DFT results

DFT (r2SCAN) predicts that BiAg₂SbS₄ (R3̄m) has a V/N of 22 A^3/atom.
DFT (r2SCAN) predicts that LiNaSb₂O₄ (P1̄) has a V/N of 17 A^3/atom.
DFT (r2SCAN) gives V₃Na₂O₆ (Cm) a V/N of 11 A^3/atom.
DFT (r2SCAN) gives Pt₅SrSi₃ (Cmcm) a V/N of 17 A^3/atom.
rev-vdW-DF2 predicts that arsenic(III) telluride (Cm) has a V/N of 30 A^3/atom. As measured, As2Te3 (C2/m) has a volume of 28.35 Å³/atom (300 K, diffraction).
r2SCAN+rVV10 predicts that AlSCl (Pca2₁) has a V/N of 24 A^3/atom.
DFT (r2SCAN) gives Cu₃CsS₂ (P3̄m1) a V/N of 27 A^3/atom.
r2SCAN0 gives anhydrite (CaSO4) (Cmcm) a V/N of 13 A^3/atom. In the lab, it shows a volume of 12.73 Å³/atom (diffraction).
r2SCANh predicts that AgBaO₂Br (Cmcm) has a V/N of 23 A^3/atom.
DFT (r2SCAN) predicts that Al₃ZnCa₂ (R3̄m) has a V/N of 21 A^3/atom.
DFT (r2SCAN) predicts that CrFeS₂ (P3̄m1) has a V/N of 15 A^3/atom.
r2SCAN+rVV10 predicts that Al2O2ClF (P21) has a V/N of 18 A^3/atom.
DFT (r2SCAN) gives Mn2Rh3As (P-3m1) a V/N of 14 A^3/atom.
DFT (r2SCAN) predicts that Fe₃Na₂O₄N (P2₁) has a V/N of 13 A^3/atom.
r2SCAN+U predicts that VAl₂BeO₆ (Pnma) has a V/N of 9 A^3/atom.
r2SCAN+rVV10 predicts that MnZn2As2 (Pmmn) has a V/N of 20 A^3/atom.
r2SCAN+rVV10 predicts that GeF2 (P212121) has a V/N of 15 A^3/atom. Measurements on it find a volume of 16.73 Å³/atom (diffraction).
DFT-PBEsol gives Tl₄Sm₃Li₉ (C2) a V/N of 21 A^3/atom.
DFT (r2SCAN) gives Ba5HgSb3 (P63/mcm) a V/N of 40 A^3/atom.
DFT (r2SCAN) gives PbRh₂Y (Fm3̄m) a V/N of 19 A^3/atom.
DFT (r2SCAN) gives RuTiP (Pnma) a V/N of 14 A^3/atom.
r2SCANh predicts that SnMgP₂ (P4̄m2) has a V/N of 25 A^3/atom.
DFT (r2SCAN) gives BeSrO₂ (C2/c) (nonmagnetic calculation) a V/N of 11 A^3/atom.
r2SCANh predicts that monoclinic lithium metazirconate has a V/N of 10 A^3/atom.
hybrid DFT (HSE06) gives AgLi₂Sb (F4̄3m) a V/N of 18 A^3/atom. In experiments on it, the volume is 17.83 Å³/atom (diffraction).
DFT (r2SCAN) gives aluminium orthoborate (R3̄) a V/N of 9 A^3/atom. Experimentally, AlBO3 (R-3c) has a volume of 7.91 Å³/atom (diffraction).
DFT-PBE gives Mg₂O₃H₃Br (P2₁/m) a V/N of 13 A^3/atom.
r2SCAN+rVV10 predicts that PtSeS (Pnma) has a V/N of 21 A^3/atom.
r2SCAN+rVV10 gives nickel(III) chloride (R3̄) a V/N of 19 A^3/atom.
DFT (r2SCAN) predicts that Mn5CoGa2 (P-4m2) has a V/N of 14 A^3/atom.
r2SCAN+rVV10 gives AsTeBr (P3m1) a V/N of 29 A^3/atom.
DFT (r2SCAN) predicts that GaLi₂BO₄ (C222₁) has a V/N of 9 A^3/atom.